PBE predicts that monoclinic Hf3Zr3CN5 (Cm, no. 8) (+2% [100] uniaxial strain) has a DOS within ~0.4 eV of E_F of 0.267 states/eV per atom, a strain energy of 5.346 meV/atom and a uniaxial normal stress (compression negative) of 6.989 GPa.
PBE predicts that cubic KCdF3 (Pm-3m, no. 221) (in the unit cell of KZnF3) has an average nearest-neighbour interatomic distance of 2.237 Å and a mean distance d_avg of the 6 nearest atoms from the Cd site of 2.066 Å.
LDA gives a two-dimensional structure of Ti2Sn2S7Se (+0.8% uniaxial strain along the shortest lattice vector) (remark: doubtful) an electron work function of 6.24 eV.
GLLB-SC predicts that rhombohedral ZrSnGeSi3N8 (R3m, no. 160) (-1.2% [0001] uniaxial strain) has an average electron effective mass of 0.24 m_e.
PBE predicts that EuNi2Ge2 (I4/mmm) (-1.5% uniaxial strain along [110]) (remark: doubtful) has a DOS within ~0.2 eV of E_F of 1.317 states/eV per atom and a spin polarization near E_F of 45.15 %.
SevenNet-l3i5 (machine-learned potential) gives PbAl2ZrO6 (P-3m1) (remark: without LO-TO splitting) a highest-frequency Γ mode without LO–TO splitting of 802 cm^-1.
PET-OMat-S (machine-learned potential) gives rutile HfO2 a lowest zone-center optical phonon frequency (negative if imaginary) of 94.29 cm^-1.
PBEsol gives orthorhombic Cr2NbN3 (Immm, no. 71) a magnetic moment per atom of 0.73 Bohr magnetons per atom.
WC gives hexagonal RhAl3 (P-6m2, no. 187) a DOS within ~0.2 eV of E_F of 0.485 states/eV per atom.
GFN1-xTB (tight binding) gives orthorhombic Al2PAs (Ima2, no. 46) a maximum zone-centre phonon frequency ω_max of the modelled cell of 388.8 cm^-1 and an energy relative to the P-4m2 ordering of 1.270 meV/atom.
PET-MAD-S 1.6 (machine-learned potential) predicts that monoclinic NbW2Mo (Pm, no. 6) (+0.75% [100] uniaxial strain) has a strain energy of 0.666 meV/atom and a uniaxial normal stress (compression negative) of 1.715 GPa.
rev-vdW-DF2 predicts that monoclinic HfZr2Se6 (C2/m, no. 12) (remark: doubtful: it includes the strain energy of another functional's geometry) has an E_f of -1.36 eV atom⁻¹.
PBE predicts that cubic SrCaTiFeO6 (F-43m, no. 216) has a mass per unit volume of 4.825 g/cc, an average nearest-neighbour interatomic distance of 2.054 Å, an a-axis lattice constant of 7.667 Å and a mean distance d_avg of the 6 nearest atoms from the Ti site of 1.952 Å.
PET-OMat-S (machine-learned potential) gives monoclinic Nb4TaVC2N4 (Cm, no. 8) (+1% [100] uniaxial strain) a strain energy of 1.815 meV/atom and a uniaxial normal stress (compression negative) of 5.027 GPa.
HSE06 predicts that a two-dimensional structure of InGaTe2 has a calculated band gap of 1.94 eV.
r2SCAN predicts that hexagonal BaTiTe3 (P6_3/mmc, no. 194) (-2% equibiaxial strain in (0001)) has an out-of-plane strain normal to (0001) of 1.306 %.
PBEsol predicts that tetragonal Cd3S2Se (I-4m2, no. 119) has a calculated band gap of 0.77 eV.
MACE-MPA-0 (machine-learned potential) gives FeCoPtNi (Pmmm) (remark: without LO-TO splitting) a highest-frequency Γ mode without LO–TO splitting of 227 cm^-1.
optB88-vdW predicts that WMoS4 (P-6m2) (+2.25% biaxial strain in the (0001) plane) has a lowest zone-center optical phonon frequency (negative if imaginary) of 27.54 cm^-1.
r2SCAN predicts that WZ AlAs (+1.2% equibiaxial strain in (10-10)) has an atomic volume of 23.3 Å³ per atom. Experimentally, unstrained AlAs (F-43m) has a volume of 22.67 Å³/atom (diffraction).
PET-OMAD-S (machine-learned potential) predicts that orthorhombic BaCaZr2O6 (Cmmm, no. 65) has an atomic volume of 13.9 Å³ per atom.
Stillinger-Weber (force field) gives cubic Cd3ZnSe4 (P-43m, no. 215) an atomic volume of 26.4 Å³ per atom.
PBE gives hexagonal Pd3Co3GeSi2 (P-6, no. 174) a mass per unit volume of 8.824 g/cc, an average nearest-neighbour interatomic distance of 2.385 Å, an a-axis lattice constant of 6.116 Å, a unit-cell parameter c of 3.629 Å and a mean distance d_avg of the 4 nearest atoms from the Co site of 2.355 Å.
r2SCAN gives rhombohedral GeSi2N4 (R3m, no. 160) an a-axis lattice constant of 5.573 Å, a unit-cell parameter c of 13.72 Å, a mass per unit volume of 4.988 g/cc, an average nearest-neighbour interatomic distance of 1.843 Å, a d_min(N–first shell) of 1.791 Å and a largest N–ligand distance in the first coordination shell of 1.967 Å.
PBEsol predicts that monoclinic In6AlAs5Sb2 (Cm, no. 8) (+1% [010] uniaxial strain) has an atomic volume of 29.2 Å³ per atom.
r2SCAN predicts that cubic Sr2CaMoO6 (Fm-3m, no. 225) (under 4.5 GPa pressure) (remark: doubtful) has a directional harmonic mean hole mass ⟨1/m_h*⟩⁻¹ of 1.542 m_e.
r2SCAN gives wurtzite GaSb (P6_3mc, no. 186) (remark: without LO-TO splitting) a highest-frequency Γ mode without LO–TO splitting of 226 cm^-1. Experimentally, GaSb (F-43m) has a highest zone-centre phonon of 226 cm⁻¹ (by Raman scattering, on a bulk sample).
PET-MAD-S 1.6 (machine-learned potential) gives hexagonal LaIr3Pb2 (P6/mmm, no. 191) a lowest zone-center optical phonon frequency (negative if imaginary) of -64.04 cm^-1.
LDA predicts that hexagonal CuO (P6_3/mmc, no. 194) (under biaxial strain of +3% in the (0001) plane, other dimensions fixed) (remark: doubtful: it relaxed to a cell whose proportions differ from the given one's by over 8%) has a DOS within ~0.4 eV of E_F of 1.039 states/eV per atom, a strain energy of 30.29 meV/atom and an avg. in-plane stress (+ = tension) of 12.60 GPa.
LDA predicts that tetragonal CdSn2ZnO4 (P4mm, no. 99) has an atomic volume of 15.1 Å³ per atom.
LDA gives monoclinic ZrHfSiO6 (P2, no. 3) (+1.5% [010] uniaxial strain) an average electron effective mass of 0.59 m_e.
PET-MAD-S 1.6 (machine-learned potential) gives tetragonal SrCuZnGe2 (I-4m2, no. 119) (-0.75% equibiaxial strain in (001)) a strain energy of 0.929 meV/atom and an avg. in-plane stress (+ = tension) of -1.026 GPa.